First-principles data

Q: What does PBEsol+U give for CaNiF6 (R-3, rhombohedral) (+2.4% biaxial strain in the (11-20) plane)?
A: The calculated bandgap is 1.97 eV.

Q: What does r²SCAN give for Ca2MoO5 (C2) (-2.25% biaxial strain in the (001) plane, other dimensions held)?
A: The calculated bandgap is 3.25 eV.

Task: estimate the HSE06 result for Sn3Cd3SSe5 (P3m1, trigonal) (on the lattice of Pb3Cd3SSe5).
Answer: calculated bandgap 1.06 eV

Q: What does HISS give for HgSnBi2 (Pm-3m)?
A: The calculated bandgap is 0.00 eV.

Task: estimate the HSE06 result for Tl2MnSiS4 (I-42m, tetragonal) (on the lattice of Tl2MnSiSe4).
Answer: calculated bandgap 1.54 eV

Task: estimate the HISS result for Hf2V2C3N (R-3m).
Answer: calculated bandgap 0.00 eV

Task: estimate the B3PW91 result for FrK2NbO4 (I-42m, tetragonal) (+1.5% shear strain between [110] and [001]).
Answer: calculated bandgap 5.50 eV

Q: What does HISS give for IrCo6Ni5 (Cmmm) (+3% uniaxial strain along [001])?
A: The calculated bandgap is 0.00 eV.

Q: What does HSE06 give for β-stannous selenide (at 1 GPa)?
A: The calculated bandgap is 0.39 eV.
Experimentally, SnSe (Pnma) at ambient pressure has a band gap of 0.88 eV (polycrystal, 95% dense, UV-Vis-NIR reflectance).

Q: What does HSE06+D3 give for Al4S4BrClI2 (P1)?
A: The calculated bandgap is 2.83 eV.

Task: estimate the HISS result for Al3B3P4As2 (P3m1).
Answer: calculated bandgap 1.16 eV

Q: What does HSE12s give for rhombohedral elemental bismuth (R-3m, rhombohedral)?
A: The calculated bandgap is 0.00 eV.
As measured, it has a smallest direct gap of 0.01 eV (0 K, L-point gap of a semimetal, indirect band overlap).

Q: What does PBEsol give for HfSnO4 (C2/m, monoclinic)?
A: The calculated bandgap is 3.06 eV.

Task: estimate the PBEsol result for Ta2Mo9 (C2/m, monoclinic) (+0.75% shear strain between [001] and [010]).
Answer: calculated bandgap 0.00 eV

Q: What does HSE06 give for Sr2CaPBi (P4/mmm, tetragonal)?
A: The calculated bandgap is 0.31 eV.

Task: estimate the HSE06 result for sodium chromium oxide (C2/m, monoclinic) (on the lattice of InCrO2).
Answer: calculated bandgap 1.33 eV

Q: What does LDA give for scrutinyite (plumbic oxide) (+1.6% uniaxial strain along [001])?
A: The calculated bandgap is 0.00 eV.
As measured, unstrained PbO2 (β, P42/mnm) has an optical gap of 1.7 eV.

Q: What does HSE06 give for Sr2Y2O5 (P4/mmm, tetragonal)?
A: The calculated bandgap is 3.51 eV.

Q: What does HSE06 give for PbBi2HfO6 (R3, rhombohedral)?
A: The calculated bandgap is 3.32 eV.

Task: estimate the rVV10 result for ZrSnSe2Te2 (P2/m) (on the lattice of TiSnSe2Te2).
Answer: calculated bandgap 0.00 eV

Q: What does LDA give for Sr3PbH2 (Cmcm) (remark: doubtful: the gap is so narrow that the bands may be crossed or inverted)?
A: The calculated bandgap is 0.03 eV.

Task: estimate the MN15-L result for SbPOCl8 (Pnma) (at 1.5 GPa).
Answer: calculated bandgap 2.98 eV

Q: What does HSE06+D3 give for PS2 (C2/m)?
A: The calculated bandgap is 1.59 eV.

Task: estimate the LDA result for Al3SbO7 (R3m, rhombohedral) (on the lattice of Al3PO7).
Answer: calculated bandgap 1.86 eV

Task: estimate the PBEsol result for B20 cobalt monogermanide (+1.5% biaxial strain in the (111) plane, other dimensions held).
Answer: calculated bandgap 0.00 eV
In the lab, unstrained CoGe (P213) shows a band gap of 0 eV (metallic, no gap).

Task: estimate the HSE06+D3(BJ) result for C2H4N4 (P21/c) (at 1 GPa).
Answer: calculated bandgap 6.31 eV

Q: What does r²SCAN give for AgSn (R-3m, rhombohedral)?
A: The calculated bandgap is 0.00 eV.

Q: What does HSE12s give for Zn2LaSi2 (P4/mmm, tetragonal) (on the lattice of Mg2LaSi2)?
A: The calculated bandgap is 0.00 eV.

Task: estimate the PBEsol result for Al6AsP5 (Cm, monoclinic).
Answer: calculated bandgap 1.40 eV

Q: What does PBEsol give for CoAg (P3m1, trigonal)?
A: The calculated bandgap is 0.00 eV.

Q: What does GW (G₀W₀@PBEsol) give for I (I4/mmm)?
A: The calculated bandgap is 0.00 eV.
Measurements on I (phase not stated) find a band gap of 1.3 eV (approximate).

Q: What does HISS give for NdAlSi2 (P-3m1, trigonal) (+0.8% biaxial strain in the (0001) plane)?
A: The calculated bandgap is 0.00 eV.